DFT results

| Compound | Symmetry | System | Functional | Remark | Theoretical minimum vertical band gap [eV] | measured |
|---|---|---|---|---|---|---|
| WSTe | R3m, No. 160 | at 2 GPa | r2SCAN | - | 1.856 | - |
| ordered Hf0.5Zr0.5S2 | - | sheet | PBEsol | - | 1.032 | - |
| Sn2N2ClBr | - | sheet | PBE | - | 0.981 | - |
| RuO4 | C2/c | at 2 GPa | HSE06@PBE | - | 3.664 | - |
| CuBiNb2O6 | Pmm2, No. 25 | - | PBE | - | 0.408 | - |
| Zn6S4TeSe | R3, No. 146 | - | HSE06@PBE | - | 2.510 | - |
| orthorhombic SiP2 | Pbam | +3% shear strain between [010] and [001] | PBE+D3(BJ) | - | 0.629 | unstrained SiP2 (Pbam): optical gap = 1.89 eV (300 K, optical absorption) |
| Sc2S2Se | I-4m2, No. 119 | at 3 GPa | WC | - | 0.417 | - |
| silicon(IV) oxide (SiO2) | C2221, No. 20 | -4.5% biaxial strain in the (100) plane | GLLB-SC | - | 10.02 | unstrained SiO2 (P42/mnm): optical gap = 8.75 eV (single crystal, 290 K, optical absorption threshold) |
| Ga2AlPAs2 | Cm, No. 8 | +2% biaxial strain in the (001) plane | GW (G0W0@PBE) | - | 1.817 | - |
| YGaO3 | R32, No. 155 | - | HSE06 | - | 5.110 | - |
| Cs2InYBr6 | Fm-3m, No. 225 | - | HSE03 | - | 3.273 | - |
| B2 caesium chloride | - | -0.75% biaxial strain in the (110) plane | HSE06@PBE | - | 6.304 | unstrained CsCl (Pm-3m): band gap = 8.2 eV |
| Pb2Ge2Se2TeS | Pm, No. 6 | - | PBE | - | 0.524 | - |
| Al2SeS | - | sheet | PBE0@PBE | - | 4.140 | - |
| hexagonal La2O3 | P-3m1 | +2% biaxial strain in the (0001) plane | HSE06 | - | 5.426 | La2O3 (C-form, Ia-3): optical gap = 5.6 eV (film, onset of strong absorption, UV absorption edge) |
| Tl2As2SnS6 | P-3 | - | HSE06@PBE | - | 1.755 | band gap = 1.68 eV (powder, diffuse reflectance) |
| magnesium monoxide (MgO) | Fm-3m, No. 225 | - | PBEsol+SOC | - | 4.395 | band gap = 7.67 eV (ground-state structure, not zinc-blende) |
| cubic barium zirconium oxide | - | +0.8% uniaxial strain along [111] | PBEsol | - | 3.319 | unstrained BaZrO3 (cubic perovskite, Pm-3m): smallest direct gap = 4.89 eV (UV-visible transmittance) |
| MoSeTe | - | sheet | PBEsol | - | 1.382 | - |
| YAl4BN6 | P3m1, No. 156 | - | WC | - | 2.041 | - |
| ordered Na0.5Li0.5S | P63/mmc, No. 194 | - | HSEsol | - | 2.460 | - |
| Sn3GeSi2N8 | Pm, No. 6 | +3% biaxial strain in the (001) plane, other dimensions held | HSE06@PBE | - | 2.416 | - |
| Sc3GaO6 | R3 | - | PBE0 | - | 7.212 | - |
| Ge2Sb2S2Te3 | Cm, No. 8 | at 4 GPa | r2SCAN | doubtful: the gap is so narrow that the bands may be crossed or inverted | 0.331 | - |
| SnGe6SeTe6 | Cm | - | HSE06@PBE | - | 0.605 | - |
| NaMgSb | P4/nmm, No. 129 | -3.6% biaxial strain in the (001) plane | GW (G0W0@LDA) | - | 1.786 | - |
| Sn2Pt2S7Se | Cm, No. 8 | - | HSE06@PBE | - | 1.844 | - |
| PbFBr | P4/nmm | - | PBE0 | - | 4.357 | - |
| Pb3S2Se | I4/mmm | +2.4% biaxial strain in the (001) plane | PBEsol | - | 0.453 | - |
| ordered W0.5Mo0.5O2 | P-6m2, No. 187 | - | HSE06@PBE | - | 2.048 | - |
| In2SeS | - | sheet | PW91 | - | 1.619 | - |